compound	symmetry	case	theory	volume [Å³ per atom]	expt.
FeNiB2	Amm2	-1% uniaxial strain along [010]	MACE-MPA-0 (machine-learned potential)	8	-
tetragonal SnWO5	I4mm, tetragonal	P = 5 GPa	PBEsol	18	-
chalcopyrite CuAlS2	I-42d	-	MACE-MPA-0 (machine-learned potential)	19	volume 18.38 Å³/atom (diffraction)
cubic Cs2LiLuCl6	Fm-3m, cubic	-	PET-OMAD-S+D3(BJ) (machine-learned potential)	26	-
cubic CuRh2O4	-	-0.75% [110] uniaxial strain	PET-OMat-S (machine-learned potential)	11	unstrained CuRh2O4 (I41/amd): volume 10.76 Å³/atom (295 K, diffraction)
filled skutterudite LaOs4P12	Im-3	-	PBE	16	-
rhombohedral Sb2Se3	-	-	LDA	25	Sb2Se3 (Pnma): volume 26.92 Å³/atom (diffraction)
monoclinic AlAg	C2/m, monoclinic	(100) plane strained biaxially by +1%	PBE+D4	16	unstrained AlAg (R-3m): volume 17.18 Å³/atom (diffraction)
hexagonal W6ZnSiSe6	P-6, hexagonal	-	PBE	20	-
cubic perovskite CsSnF3	-	-	PBEsol	21	CsSnF3 (P21/c): volume 22.72 Å³/atom (296 K, diffraction)
Sb	Pm-3m	-	PBE	30	volume 31.55 Å³/atom (diffraction)
wurtzite GaAs	P63mc, hexagonal	-	PW91	24	GaAs (F-43m): volume 22.59 Å³/atom (diffraction)
orthorhombic TaVO5	Pnma, orthorhombic	-	PBEsol	17	volume 16.19 Å³/atom (diffraction)
corundum-type V2O3	R-3c, rhombohedral	non-spin-polarized	PBE	10	V2O3 (R-3c): volume 9.88 Å³/atom (diffraction)
monoclinic Cu2V2O7	C2/m, monoclinic	-	PBE	16	Cu2V2O7 (Fdd2): volume 12.67 Å³/atom (diffraction)
CdMgCl4	I-4	-	PBEsol	29	-
tetragonal CdSnO2	P4/nmm, tetragonal	-	LDA	19	-
tetragonal MnFeNi6	P4/mmm, tetragonal	-	PET-OMat-S (machine-learned potential)	11	-
monoclinic NbMoSe4	Cm, monoclinic	-	rVV10	22	-
trigonal Ni2PF	P3m1, trigonal	-	PBE	13	-
cubic Na2TaNbO6	Fm-3m, cubic	-1% [110] uniaxial strain	r2SCAN	12	-
RuSi2	Fm-3m	-	PET-OMat-S (machine-learned potential)	15	-
monoclinic W3Mo5	C2, monoclinic	-	PBEsol	15	-
trigonal SiNb2N3	P-3m1, trigonal	-	MACE-MPA-0 (machine-learned potential)	10	-